DFT results

* AlB2-type YSi2: PET-OMAD-S (machine-learned potential) V/N 18.6 A^3/atom [lab value: volume = 17.71 Å³/atom (diffraction)]
* orthorhombic tungsten molybdenum carbide (WMo3C4) (Pmm2, #25): TM V/N 10.3 A^3/atom
* tetragonal intermetallic Hf3Pd2 (I4/mmm, #139): DFT (PBEsol) V/N 18.6 A^3/atom
* monoclinic bismuth oxide (BiO2) (C2/c, #15): r²SCAN+D4 V/N 14.1 A^3/atom [lab value: volume = 13.98 Å³/atom (diffraction)]
* orthorhombic AuK2Br2Cl2 (Cmmm, #65), (001) biaxial strain, ε = -0.5%: vdW-DF3-opt1 V/N 29.4 A^3/atom
* trigonal cobalt gallium germanide (Co2GaGe2) (P-3m1, #164): SCAN V/N 13.3 A^3/atom
* TaPtAl (I4mm): WC V/N 15.4 A^3/atom
* SnSi3 (Pmmn), -1.5% biaxial strain in the (010) plane: DFT (r2SCAN) V/N 22.9 A^3/atom
* AgCu4Al3 (P3m1): DFT (r2SCAN) V/N 13.8 A^3/atom
* monoclinic intermetallic V10InGa (C2/m, #12), (100) biaxial strain, ε = -1%: PET-OMAD-S (machine-learned potential) V/N 13.5 A^3/atom
* orthorhombic PdRb2F3I (Amm2, #38): DFT (r2SCAN) V/N 23.6 A^3/atom
* orthorhombic gallium oxide (GaO) (Imm2, #44), +0.5% strain applied along the [010] axis: DFT (PBEsol) V/N 15.4 A^3/atom
* monoclinic Zn3Mg3S2Te3Se (Cm, #8): DFT (PBEsol) V/N 26.0 A^3/atom
* tetragonal intermetallic Y3Zn2Ga (P4/mmm, #123): PET-OMat-S (machine-learned potential) V/N 22.9 A^3/atom
* rhombohedral Re4S4TeSe3 (R3m, #160): hybrid DFT (HSE06) V/N 19.3 A^3/atom
* tetragonal lithium niobium oxide (Li3NbO4) (I4/mmm, #139), P = 6 GPa: PET-OMAD-S (machine-learned potential) V/N 8.4 A^3/atom [lab value: Li3NbO4 (C2/m) at ambient pressure: volume = 9.48 Å³/atom (300 K, diffraction)]
* rhombohedral lead cadmium tin sulfide (Pb2CdSn2S5) (R-3m, #166): hybrid DFT (HSE06) V/N 24.5 A^3/atom
* GaB2As3 (I-4m2): DFT (PBEsol) V/N 16.3 A^3/atom
* tetragonal intermetallic PdRhIn2 (P4/mmm, #123): vdW-DF-cx V/N 17.1 A^3/atom
* rhombohedral Y2SH4 (R-3m, #166): PET-OMat-S+D3(BJ) (machine-learned potential) V/N 11.5 A^3/atom
* Zr3W2 (I4/mmm): r²SCAN-L V/N 19.9 A^3/atom
* CuAuSn (I4/mmm), +4.5% uniaxial strain along [110]: optB88-vdW V/N 19.4 A^3/atom
* cubic ZrCaF6: TM V/N 19.5 A^3/atom
* orthorhombic Cu2GeS3 (Imm2, #44), -1.2% strain applied along the [001] axis: r²SCAN+rVV10 V/N 18.0 A^3/atom